First-principles data

Q: What does r2SCAN+U give for Zn₂Ti₂O₅ (space group Cm, monoclinic) (remark: the magnetic order is undecided)?
A: The largest local moment is 0.18 Bohr magnetons, the saturation magnetisation μ_0M_s is 0.00 T, the Fermi-level spin polarization magnitude is 25 % and the ferromagnetic stabilization energy relative to the lowest competing magnetic order is 0.0 meV per magnetic atom.

Task: estimate the r2SCAN result for CuGa2Si2 (space group P-3m1).
Answer: volume per atom 19.2 A^3/atom

Task: estimate the r2SCAN+rVV10 result for ScTi₄P₅ (space group P6₃/mmc, hexagonal).
Answer: theoretical density 4.04 g/cc, formation energy with respect to competing phases 47 meV atom⁻¹, atomization energy per atom 5.52 eV/atom and DOS(E_F) 0.44 per eV per atom

Q: What does r2SCAN give for the (010) face of Mn₂Ir (space group Cmcm, orthorhombic)?
A: The specific surface energy is 2.32 J m⁻².

Task: estimate the r2SCAN result for Ti2WN2 (space group P4/nmm).
Answer: magnetization M 0.00 μB/atom

Q: What does PBEsol give for CoNi (space group Pnma, orthorhombic)?
A: The magnetization M is 1.17 μB/atom.
When CoNi (alloy, Fm-3m) is measured, the saturation moment per atom is 1.235 μB (magnetic induction).

Q: What does r2SCAN give for the (112̄2) face of VN (space group P6̄2m, hexagonal)?
A: The specific surface energy is 2.38 J m⁻².

Q: What does r2SCAN+rVV10 give for LaVP₂ (space group F4̄3m, cubic)?
A: The magnetization M is 0.00 μB/atom.

Q: What does r2SCAN+U give for FeZrO₄ (space group Pc, monoclinic)?
A: The volume per atom is 10.8 A^3/atom.

Task: estimate the r2SCAN result for the (111) face of Si₃N₄ (space group Pmn2₁, orthorhombic).
Answer: specific surface energy 2.26 J m⁻²
In the lab, Si3N4 (phase not stated) shows a mean surface energy of 1.8 J/m² (powder, clean, not oxidised).

Task: estimate the r2SCAN result for ScIr2 (space group P63/mmc).
Answer: modulus of rigidity 82 GPa and elastic modulus 221 GPa

Task: estimate the r2SCAN+rVV10 result for LiCaB₃As (space group I4/mmm, tetragonal).
Answer: formation enthalpy -0.69 eV/atom

Task: estimate the r2SCAN+U result for NaV₄O₈ (space group P1̄, triclinic).
Answer: theoretical density 4.06 g/cc and formation energy with respect to competing phases 43 meV atom⁻¹

Task: estimate the r2SCAN+U result for ZnFe₅O₈ (space group F4̄3m, cubic).
Answer: calculated VBM–CBM gap 0.19 eV

Q: What does r2SCAN give for FeAlB₄ (space group P6/mmm, hexagonal)?
A: The theoretical density is 4.26 g/cc, the formation energy with respect to competing phases is 97 meV atom⁻¹, the atomization energy per atom is 5.57 eV/atom and the DOS(E_F) is 0.13 per eV per atom.

Task: estimate the r2SCAN result for CuPd₂F₆ (space group C2/m, monoclinic).
Answer: volume per atom 12.9 A^3/atom

Q: What does r2SCAN give for Y₂Si₅ (space group P1, triclinic)?
A: The calculated VBM–CBM gap is 0.00 eV.

Q: What does HSE06 give for GeNbO₃F (space group P2₁/c, monoclinic)?
A: The magnetization M is 0.00 μB/atom.

Q: What does r2SCAN give for Sr₃Sc₃Sb₄ (space group P2/m, monoclinic)?
A: The theoretical density is 4.71 g/cc, the formation energy with respect to competing phases is 60 meV atom⁻¹, the atomization energy per atom is 3.84 eV/atom and the DOS(E_F) is 0.34 per eV per atom.

Q: What does r2SCAN give for MnFe₂Pt (space group P4/mmm, tetragonal)?
A: The volume per atom is 13.8 A^3/atom.

Q: What does r2SCAN+rVV10 give for Cu₂HgO₄ (space group P4₂/mmc, tetragonal)?
A: The formation enthalpy is -0.42 eV/atom.

Q: What does HSE06 give for Fe₄OTe₅ (space group Pmc2₁, orthorhombic)?
A: The calculated VBM–CBM gap is 1.03 eV.

Q: What does r2SCAN give for AuMoN (space group P3m1)?
A: The theoretical density is 13.03 g/cc, the formation energy with respect to competing phases is 181 meV atom⁻¹, the atomization energy per atom is 4.80 eV/atom and the DOS(E_F) is 0.34 per eV per atom.

Q: What does r2SCAN+U give for LiNiO2 (space group I41/a)?
A: The magnetization M is 0.00 μB/atom.